Calculated properties

cubic AlSb (F$\bar{4}$3m) by rSCAN => Poisson's ratio (Hill average) 0.254, Vickers hardness (empirical estimate) 4.965 GPa, longitudinal speed of sound in a polycrystal 4.866 km/s, transverse speed of sound in a polycrystal 2.796 km/s, elastic Debye temperature 299.7 K [experiment: Poisson's ratio 0.33 (zincblende), Knoop hardness 4 GPa, longitudinal speed of sound 4.85 km/s (298 K), transverse speed of sound 2.84 km/s, Debye temperature 292 K]
C (Fd-3m) by DFT (PBE) => Poisson's ratio (Hill average) 0.074, Vickers hardness (empirical estimate) 78.20 GPa, longitudinal speed of sound in a polycrystal 17.94 km/s, transverse speed of sound in a polycrystal 12.17 km/s, elastic Debye temperature 2212 K [experiment: Poisson's ratio 0.07 (diamond, indenter), Knoop hardness 7000 kgf/mm², or 68.65 GPa (diamond, natural), longitudinal speed of sound 18000 m/s (diamond), transverse speed of sound 12.35 km/s (295 K, Voigt-Reuss-Hill average of measured elastic constants), Debye temperature 1860 K (diamond)]
cubic SrHfO$_{3}$ (Pm$\bar{3}$m), on the lattice of SrTiO3 by r2SCAN meta-GGA => Poisson's ratio (Hill average) 0.297, longitudinal speed of sound in a polycrystal 7.727 km/s, transverse speed of sound in a polycrystal 4.152 km/s, elastic Debye temperature 602.9 K [experiment: unstrained SrHfO3 (orthorhombic perovskite, Pnma): longitudinal speed of sound 6.118 km/s (ceramic, 298 K, 91% dense, ultrasonic pulse-echo), transverse speed of sound 3531 m/s (ceramic, 298 K, 91% dense, ultrasonic pulse-echo), Debye temperature 490 K (ceramic, from elastic constants, 91% dense, ultrasonic pulse-echo)]
3C-SiC by DFT (PBEsol) => Poisson's ratio (Hill average) 0.170, Vickers hardness (empirical estimate) 28.25 GPa, longitudinal speed of sound in a polycrystal 12.10 km/s, transverse speed of sound in a polycrystal 7.629 km/s, elastic Debye temperature 1147 K [experiment: Poisson's ratio 0.19 (β), Vickers hardness 26 GPa (β), longitudinal speed of sound 11.2 km/s (cubic), Debye temperature 1200 K (3C); SiC (phase not stated): transverse speed of sound 7.27 km/s]
cubic GeTe (Fm-3m) by DFT (PBEsol) => Poisson's ratio (Hill average) 0.177, longitudinal speed of sound in a polycrystal 4.294 km/s, transverse speed of sound in a polycrystal 2.690 km/s, elastic Debye temperature 298.7 K [experiment: GeTe (R3m): Poisson's ratio 0.27 (resonant ultrasound spectroscopy at room temperature), longitudinal speed of sound 3437 m/s, or 3.437 km/s, transverse speed of sound 1.8 km/s (polycrystal, resonant ultrasound spectroscopy); GeTe (rhombohedral, R3m): Debye temperature 215.3 K (ceramic, 300 K, from elastic constants, derived from ultrasonic sound velocities)]
B2 AgMg (Pm$\bar{3}$m) by vdW-DF-C09 => Poisson's ratio (Hill average) 0.289, longitudinal speed of sound in a polycrystal 4.526 km/s, transverse speed of sound in a polycrystal 2.464 km/s, elastic Debye temperature 313.4 K
alpha-Sn (Fd$\bar{3}$m) by rev-vdW-DF2 => Poisson's ratio (Hill average) 0.274, Vickers hardness (empirical estimate) 3.066 GPa, longitudinal speed of sound in a polycrystal 3.454 km/s, transverse speed of sound in a polycrystal 1.929 km/s, elastic Debye temperature 193.4 K [experiment: Debye temperature 210 K (gray, calorimetric, low-temperature limit); Sn (I41/amd): longitudinal speed of sound 3.32 km/s (298 K), transverse speed of sound 1.67 km/s (298 K); Sn (body-centred tetragonal, I41/amd): Vickers hardness 5.2 kgf/mm², or 0.051 GPa; Sn (tetragonal, I41/amd): Poisson's ratio 0.33 (298 K)]
Cr (Im-3m) by DFT (PBE) => Poisson's ratio (Hill average) 0.294, longitudinal speed of sound in a polycrystal 7.639 km/s, transverse speed of sound in a polycrystal 4.126 km/s, elastic Debye temperature 606.1 K [experiment: Poisson's ratio 0.21 (bcc), longitudinal speed of sound 6.65 km/s (polycrystal, 293 K), transverse speed of sound 4005 m/s, or 4.005 km/s (293 K), Debye temperature 630 K (bcc)]
VFe2Al (Fm-3m) by r2SCAN meta-GGA => Poisson's ratio (Hill average) 0.223, longitudinal speed of sound in a polycrystal 8.105 km/s, transverse speed of sound in a polycrystal 4.840 km/s, elastic Debye temperature 710.4 K
pyrite-type RuS$_{2}$ by DFT (PBE) => Poisson's ratio (Hill average) 0.214, longitudinal speed of sound in a polycrystal 7.426 km/s, transverse speed of sound in a polycrystal 4.477 km/s, elastic Debye temperature 597.6 K
cubic Li$_{3}$Cu (Pm$\bar{3}$m) by WC => Poisson's ratio (Hill average) 0.311, longitudinal speed of sound in a polycrystal 4.458 km/s, transverse speed of sound in a polycrystal 2.332 km/s, elastic Debye temperature 317.5 K
luzonite Al$_{0.25}$Ga$_{0.75}$As (P$\bar{4}$3m) by RPBE => Poisson's ratio (Hill average) 0.223, Vickers hardness (empirical estimate) 5.929 GPa, longitudinal speed of sound in a polycrystal 4.909 km/s, transverse speed of sound in a polycrystal 2.933 km/s, elastic Debye temperature 333.3 K
cubic ordered Hf$_{0.75}$Ti$_{0.25}$C (Pm$\bar{3}$m) by DFT (PBEsol) => Poisson's ratio (Hill average) 0.201, longitudinal speed of sound in a polycrystal 6.735 km/s, transverse speed of sound in a polycrystal 4.120 km/s, elastic Debye temperature 596.4 K
cubic TiSiO$_{4}$ (F$\bar{4}$3m), on the lattice of SnSiO4 by DFT-LDA => Poisson's ratio (Hill average) 0.346, longitudinal speed of sound in a polycrystal 8.556 km/s, transverse speed of sound in a polycrystal 4.154 km/s, elastic Debye temperature 499.6 K
GaSb-I by r2SCAN meta-GGA => Poisson's ratio (Hill average) 0.245, Vickers hardness (empirical estimate) 4.810 GPa, longitudinal speed of sound in a polycrystal 4.137 km/s, transverse speed of sound in a polycrystal 2.404 km/s, elastic Debye temperature 259.0 K [experiment: Poisson's ratio 0.31 (zincblende), Knoop hardness 448 kgf/mm², or 4.39 GPa (single crystal), longitudinal speed of sound 4.3 km/s, transverse speed of sound 2.52 km/s, Debye temperature 265 K (bulk value)]
cubic BaPbSO$_{6}$ (F$\bar{4}$3m) by DFT-LDA => Poisson's ratio (Hill average) 0.357, longitudinal speed of sound in a polycrystal 5.228 km/s, transverse speed of sound in a polycrystal 2.463 km/s, elastic Debye temperature 335.7 K